compound & symmetry & experiment & functional & remark & maximum local spin moment [μ_B] \\
\hline
cubic Ba2 O6 Ru1 Sc1 & Fm-3m & ordered moment = 2.04 μB (for Ru, 3 K, neutron powder diffraction) & HSE06 & not the ground state & 1.817 \\